Calculated properties

Crystal  Symmetry  Case  Method  Remark  ω_max(Γ) [cm^-1]  lab value
Sn2SSe3  C2/m  -  PET-MAD-S 1.6+D3(BJ) (machine-learned potential)  without LO-TO splitting  303  -
Cd2Be3S3Se2  R3m  -  r²SCAN  without LO-TO splitting  618  -
ScVB4  Immm  -  SevenNet-l3i5 (machine-learned potential)  without LO-TO splitting  879  -
NBrCl  P-1  biaxially strained by +2.4% in the (100) plane  HSE06+D3  without LO-TO splitting  2548  -
Zn5STe4  I-4  -  r²SCAN  without LO-TO splitting  281  -
SiGe  P3m1  -  HSE  without LO-TO splitting  422  Si0.5Ge0.5 (diamond-type random alloy, Fd-3m): highest zone-centre phonon = 490 cm⁻¹ (film, 300 K, Raman scattering)
cubic Laves phase NbCo2  -  -  GGA-PBEsol  without LO-TO splitting  367  -
Ca2Mg2Au4AlGa  C222  -  HSE  without LO-TO splitting  309  -